Simulation summary

Q: What does HSE06 give for rhombohedral Al2As3In2Sb in No. 160?
A: The theoretical E_gap is 0.23 eV.

Measurements on In0.5Al0.5P (alloy, F-43m) find a smallest direct gap of 2.69 eV (film, 5 K).
Task: estimate the GW (G0W0@r2SCAN) result for trigonal ordered In0.5Al0.5P in No. 156 (uniaxial [0001] strain of -2.25%, laterally clamped).
Answer: theoretical E_gap 2.39 eV

Task: estimate the TPSSh result for Li2PtH6 in Fm-3m (+3.6% biaxial strain in the (001) plane, other dimensions held).
Answer: theoretical E_gap 3.92 eV

Task: estimate the r2SCAN0 result for rhombohedral F6GaLa in No. 148 (with the lattice vectors of LaRhF6).
Answer: theoretical E_gap 10.24 eV

Q: What does HSE06+D3 give for orthorhombic AlAuSSe in No. 28?
A: The theoretical E_gap is 2.42 eV.

Task: estimate the LC-ωPBE result for cubic CdNaP in No. 216.
Answer: theoretical E_gap 5.42 eV

Task: estimate the HSE06 result for 3C-germanium carbide.
Answer: theoretical E_gap 2.41 eV

Task: estimate the r²SCAN result for monoclinic BiS2Sc in No. 15 (-2.4% [010] uniaxial strain).
Answer: theoretical E_gap 0.00 eV